Calculated properties

According to rev-vdW-DF2, a (10-10)-oriented LaScCu₄ surface [P6/mmm] (d_slab = 3.7 Å) has a work function of 4.47 eV.
At the r²SCAN level, the (11$\bar{2}$0) facet of ScS (scandium monosulphide) [No. 194] (3.6-Å-thick slab) shows a calculated band gap of 0.00 eV. Measurements on bulk ScS (Fm-3m) find a band gap of 0 eV (metallic, no gap).
At the optB86b-vdW level, neutral aluminum on the arsenic site (site 2 of 3) in AlGa$_5$As$_3$Sb$_3$ [No. 6] (24-atom cell, μ$_i$ = μ$_i$(pure element)) (remark: doubtful: it includes the strain energy of another functional's geometry) shows a formation energy of 1.58 eV.
At the GGA-PBEsol level, the barium uranium cobalt oxide Ba$_2$UCoO$_6$ [No. 225] shows a formation energy of -2.67 eV per atom.
At the r²SCAN level, intermetallic SrCuIn$_3$ [No. 107] shows a density of states within about 0.2 eV of the Fermi level of 0.362 states/eV per atom.
At the rVV10 level, P substituting for Se (3-fold site) in PbCdSe2 [R3m] (1 in 14) (remark: doubtful) shows a substitution energy of 2.06 eV.
According to r²SCAN, Cu$_2$SiS$_3$ [No. 36] has a lattice constant a of 10.91 Å, a lattice constant b of 6.353 Å and a lattice constant c of 6.042 Å. Measurements on Cu2SiS3 (Cmc21) find a = 3.684, c = 6.004 Å (high-temperature form, 298 K, on the paper's own axes).
According to r2SCAN+SOC, Sb substituting for Nb in K3ZrNb2O9 [P-3m1] (1 in 6) (remark: doubtful: it includes the strain energy of another functional's geometry) has a substitution energy of 4.87 eV.
According to GGA-PBEsol, CsSnBiI4Br2 [Cc] has a formation energy of -1.00 eV per atom.
According to PET-OMAD-S (machine-learned potential), a neutral Sn vacancy (10-fold site) in PdNi2Sn4 [R-3m] (28-atom cell, from the pure elements) has a formation energy of 1.65 eV.
According to HISS+SOC, intermetallic Zr$_4$AgZn [No. 123] has a density of states within about 0.2 eV of the Fermi level of 0.479 states/eV per atom.
At the HSEsol level, intermetallic Hf$_5$Nb$_3$In$_4$ [No. 8] (remark: doubtful: the average over energy may be far from the value at the Fermi level itself, and can even change the other way) shows a density of states within about 0.4 eV of the Fermi level of 0.548 states/eV per atom.
At the SevenNet-0 (machine-learned potential) level, the potassium thorium oxide K$_4$ThO$_4$ [No. 12] shows a lowest optical phonon at the zone centre (negative if imaginary) of 85.67 cm⁻¹.
At the GGA-PBEsol level, carbon incorporated on the phosphorus sublattice in lanthanum platinum tin phosphide LaPt$_2$SnP [No. 67] (site fraction 1/6) shows a density of states within about 0.4 eV of the Fermi level of 0.480 states/eV per atom.
According to rVV10, a sheet of Mo4S5Se2Te [Pm] (2 layers) has a mean electron effective mass of 0.59 electron masses.
According to LDA, a neutral Br-on-La antisite in La2GeBr2 [P-3m1] (35-atom cell, from the pure elements) (remark: doubtful: it includes the strain energy of another functional's geometry) has a formation energy of 2.37 eV.